Formula	Symmetry	System	Theory	Remark	Result	measured
CuYSe$_{2}$	C2/m	-	r2SCAN	-	electron effective mass m* 0.91 mₑ	-
marcasite-type FeSe2	Pnnm	at 2 GPa	LDA	-	V/N 15.3 A^3/atom	FeSe2 (Pnnm) at ambient pressure: volume = 16.52 Å³/atom (198 K, diffraction)
TlNaS$_{3}$	Cm	-	HSE06	-	calculated band-gap energy 1.90 eV	-
Sn$_{3}$Cu$_{2}$La	P6/mmm	-	PBEsol	-	c$_{44}$ 2.54 GPa; isotropic Poisson ratio (VRH) 0.441	-
Sr6S5Te	C2/m	-	GW (G₀W₀@r2SCAN)	-	calculated minimum direct band gap 4.138 eV	-
CuInSb	F-43m	-	r2SCAN	doubtful: two programs disagree under PBEsol	bulk resistivity at room temperature 12.6 μΩ cm	-
Sc$_{2}$Rb$_{2}$F$_{4}$Br$_{3}$Cl	I4mm	biaxially strained by -4.5% in the (001) plane	r2SCAN	-	ε$_{zz}$ (z normal to the (001) plane) 2.495 %	-
InAlSc	F-43m	-	SevenNet-l3i5 (machine-learned potential)	-	longitudinal wave velocity of the polycrystalline aggregate 4.795 km s⁻¹; S-wave velocity of the polycrystalline material 2.132 km s⁻¹; θ$_{D}$^el 248.5 K	-
MnNaSb	P4/nmm	-	HSE06	-	maximum local spin moment 4.597 μ_B	ordered moment = 4.08 μB (PbFCl type, for Mn, extrapolated to 0 K)
ZrV2GaN	Cmcm	-	PET-OMat-S (machine-learned potential)	-	bulk modulus 152 GPa	-
Bi$_{2}$SnPd	Cmmm	in the PdSnSb$_{2}$ lattice	r2SCAN-L	-	N(E) within ~0.2 eV of E$_{F}$ 0.557 states/eV per atom	-
PtSn$_{2}$S$_{2}$Se$_{4}$	P3m1	-	rVV10	-	V/N 24.0 A^3/atom	-